In experiments on LiNbO3 (R3c), the volume is 10.55 Å³/atom (diffraction).
Task: estimate the PBE result for LiNbO3 (space group C2/m).
Answer: mean atomic volume 12.6 Å^3/atom